DFT results

When the (010) facet of W₂GeSi₃ in Amm2 (d_slab = 9.2 Å) is calculated with MS2, the computed E_gap is 0.00 eV.
When the (112̄0) facet of SiGe in P3m1 (film thickness: 5.9 Å, termination: H) is calculated with HSE06@PBE, the computed E_gap is 2.14 eV. Experimentally, Si0.5Ge0.5 (alloy, amorphous) has an optical gap of 1.43 eV (film, hydrogenated a-Si,Ge:H, about 50 at.% Ge, magnetron sputtered, Tauc plot).
We ran HSE06@PBE on hexagonal germanium dioxide and found that its computed E_gap is 5.29 eV. Experimentally, it has a band gap of 6.6 eV (hexagonal, quartz type).
When the (001) facet of MnP-type nickel germanide (d_slab = 11.5 Å) is calculated with revPBE, the computed E_gap is 0.00 eV.
When HgCd₂MgTe₄ in Amm2 is calculated with PBE+D3(BJ), the computed E_gap is 0.34 eV.
When the (101̄0) facet of Sr₂BaO₃ in P3̄m1 (d_slab = 9.6 Å) is calculated with HSE06@PBE, the computed E_gap is 1.81 eV.
When an ultrathin sheet of α-tin monoxide (2-layer slab) is calculated with PBE+D3(BJ), the computed E_gap is 1.05 eV. In experiments on SnO (P4/nmm), the optical gap is 4.2 eV (nanostructure, 1 layer, electron energy-loss onset).
We ran LDA on AuRbO in I4/mmm and found that its computed E_gap is 1.35 eV.